compound & space group & case & expt. & theory & remark & result \\
\hline
Mg$_{2}$AgInTe$_{4}$ & I$\bar{4}$2m & Si on the In site (Si$_{\mathrm{In}}$), 1 in 4 & - & PBEsol & - & ΔE$_{sub}$ 1.63 eV \\
MgP$_{2}$ & P4$_{3}$2$_{1}$2 & Sb on the P site (Sb$_{\mathrm{P}}$) (site 1 of 2), 1 in 32 & - & r²SCAN & - & lattice parameter a 5.339 Å; lattice parameter c 19.69 Å; mean distance between the dopant and its 2 nearest neighbours 2.489 Å; relative change in volume per atom 1.335 % \\
TaIrCuNi$_{3}$ & R3m & - & - & LAK & - & theoretical E$_{g}$ 0.00 eV \\
RbAu2PSe4 & I222 & - & - & PBEsol & - & lowest optical-branch frequency at the BZ center (negative for an imaginary mode) 11.61 1/cm \\
MgScSe$_{2}$ & P$\bar{3}$m1 & N on the Se site (N$_{\mathrm{Se}}$) (next to 3 Mg and 3 Sc), 1 in 18 & - & PBEsol & - & ΔE$_{sub}$ 0.57 eV \\
Ca$_{3}$Pt$_{4}$Si$_{2}$ (010) & C2/m & 8.5 Å film & - & rMS-RPBEl & - & work function 3.42 eV \\
1T-palladium diselenide & P$\bar{3}$m1 & free-standing 2D crystal, 4 layers & PdSe2 (puckered pentagonal layered, Pbca): work function = 4.88 eV (film, 20 layers, Kelvin probe force microscopy) & HSE06+D3(BJ) & - & work function 5.24 eV \\
Ti$_{6}$Al$_{2}$PN & C2/m & - & - & PBEsol & - & K$_{0}$ 135 GPa \\
Cr$_{3}$N$_{2}$ & C2/m & C on the N site (C$_{\mathrm{N}}$) (site 2 of 3), 1 in 18 & - & r²SCAN & - & ΔE$_{sub}$ 0.81 eV \\
YSc$_{5}$S$_{6}$ (010) & C2/m & 16.5 Å film & - & PBEsol & - & D(E) averaged from about 0.2 eV below to about 0.2 eV above E$_{F}$ 0.462 states/eV per atom \\
Zr$_{4}$AuIn$_{3}$ & P4/mmm & Hf on the Zr site (Hf$_{\mathrm{Zr}}$) (next to 8 In and 4 Zr), 1 in 16 & - & r2SCAN+SOC & doubtful: it includes the strain energy of another functional's geometry & ΔE$_{sub}$ 0.38 eV \\
Ni2Cu7 & P-62m & Pd substituting for Cu (13-fold site), 4.76% Pd & - & HSE06 & - & D(E) averaged from about 0.4 eV below to about 0.4 eV above E$_{F}$ 0.330 states/eV per atom \\